Computed values

Ag2MnGeS4 [I-4] (spins 120° spiral) was studied in rVV10, where its maximum site-projected spin moment equals 4.103 μ_B and its energy relative to the solution from a ferromagnetic initial guess equals -19.02 meV per Mn atom. SrMnCl₄ [P2/m] was studied in M11, where its maximum site-projected spin moment equals 4.788 μ_B. Within hybrid DFT (HSE06), K₂MoOCl₅ [I4mm] (under uniaxial strain of -1% in the [100] direction) is found to have a maximum site-projected spin moment of 0.904 μ_B. K₂FeFCl₄ [P4/mmm] was studied in DFT (LDA) (remark: not the ground state), where its maximum site-projected spin moment equals 3.697 μ_B. wolframite-type NiMoO₄ (120° spin spiral) was studied in hybrid DFT (HSE06), where its maximum site-projected spin moment equals 1.683 μ_B and its ΔE with respect to the FM-start solution equals -11.14 meV per Ni atom. In the lab, NiMoO4 (C2/m) shows an ordered moment of 1.62 μB (for Ni, 1.5 K, neutron powder diffraction). NaNiTl₂F₆ [I4/mmm] (in the unit cell of NaPdTl₂F₆) was studied in DFT (r2SCAN), where its maximum site-projected spin moment equals 0.882 μ_B. Within DFT (r2SCAN), SrPbLa₂CoTe₂O₁₂ [R3] (in the unit cell of BaSrLa₂CoTe₂O₁₂) is found to have a maximum site-projected spin moment of 2.643 μ_B. Within HLE16, CsInVCl6 [P312] (spins parallel) is found to have a maximum site-projected spin moment of 2.881 μ_B. Within DFT (LDA), NaMoTl₂F₆ [Fm-3m] is found to have a maximum site-projected spin moment of 1.638 μ_B. Within optB86b-vdW, Np2Te5 [P42/nmc] (remark: doubtful: the k-mesh, or the interpolation on it, may be too coarse) is found to have a maximum site-projected spin moment of 3.529 μ_B. Within PBEsol+SOC, AmOCl [P4/nmm] (+2.25% uniaxial strain along [110]) is found to have a maximum site-projected spin moment of 5.652 μ_B and a maximum absolute site-resolved orbital moment m_orb of 1.494 μ_B. Within r2SCAN+D3(BJ), VPtS₄ [Cm] (parallel spin alignment) is found to have a maximum site-projected spin moment of 1.228 μ_B.